Calculated properties

When Ge (Fd-3m) is measured, the cohesive energy is 377 kJ/mol (atomisation enthalpy). When Ge (fcc, Fd-3m) is measured, the density is 5.32 g/cm³ (293 K).
Task: estimate the r2SCAN result for Ge (germanium) (F-43m).
Answer: theoretical density 5.09 g/cc, E_coh per atom 3.71 eV per atom and density of states at the Fermi energy 0.165 per eV per atom

Task: estimate the HSE06 result for GaNaTe2 (I4/mcm).
Answer: calculated E_g^dir 1.04 eV

Q: What does r2SCAN give for RhFe2Si (P42/mmc)?
A: The magnetization M is 1.38 μB/atom.

Q: What does r2SCAN give for GaTlCs2F6 (R3)?
A: The theoretical density is 5.35 g/cc, the E_compound − E_competing phases is 39 meV/atom and the E_coh per atom is 3.93 eV per atom.

Task: estimate the HSE06 result for CsCu2ICl2 (Cmcm).
Answer: calculated band-gap energy 3.51 eV

Task: estimate the derived from a Pourbaix diagram (r2SCAN+U, with tabulated energies of ions and oxides) result for CoSnO3 (R-3).
Answer: maximum Pourbaix decomposition energy per Co atom at pH 0 from 1.23 to 1.8 V 1.28 eV

In the lab, V2CAs (P63/mmc) shows a density of 6.63 g/cm³ (theoretical density from lattice parameters).
Q: What does r2SCAN give for V2CAs MAX phase?
A: The theoretical density is 6.66 g/cc, the E_compound − E_competing phases is 12 meV/atom, the E_coh per atom is 5.58 eV per atom and the density of states at the Fermi energy is 0.59 per eV per atom.

Q: What does r2SCAN+rVV10 give for Rh2MnSe4 (C2/m)?
A: The formation enthalpy is -0.61 eV per atom.

Experiment gives SnSb2Te4 (R-3m) a volume of 31.94 Å³/atom (diffraction).
Q: What does r2SCAN+rVV10 give for SnSb2Te4 (R3m)?
A: The cell volume per atom is 32.7 Å^3/atom.

Task: estimate the r2SCAN+rVV10 result for SnMn2Ba2As4 (P-4m2).
Answer: highest magnetic moment on any atom 3.90 μB, volume magnetization μ_0M 0.00 T and magnetic energy difference ΔE = E_other − E_FM (lowest-energy other order) -457.7 meV per magnetic atom

Task: estimate the HSE06 result for Ni2NbSe3 (P21/m).
Answer: calculated band-gap energy 0.00 eV

Task: estimate the r2SCAN result for TiLa2CaO6 (P21/c).
Answer: theoretical density 5.65 g/cc, E_compound − E_competing phases 6 meV/atom and E_coh per atom 6.75 eV per atom

Q: What does r2SCAN+rVV10 give for Y(OH)3·H2O (Pc)?
A: The theoretical density is 3.38 g/cc and the E_coh per atom is 4.54 eV per atom.

Task: estimate the r2SCAN result for Cu2BiNaO4 (P4/nmm).
Answer: current spin polarization along the optimal direction 0.0 %, maximum altermagnetic splitting ΔE_max 0.00 eV, mean altermagnetic band splitting 0.000 eV and energy by which the lowest altermagnetic ordering is favored over its best non-AM competitor -4.9 meV per magnetic atom

Q: What does r2SCAN give for Nd2Ba3O6 (R-3)?
A: The cell volume per atom is 21.8 Å^3/atom.

Q: What does r2SCAN+D4 give for Ga2Te5 (digallium pentatelluride) (I4/m)?
A: The magnetization M is 0.00 μB/atom.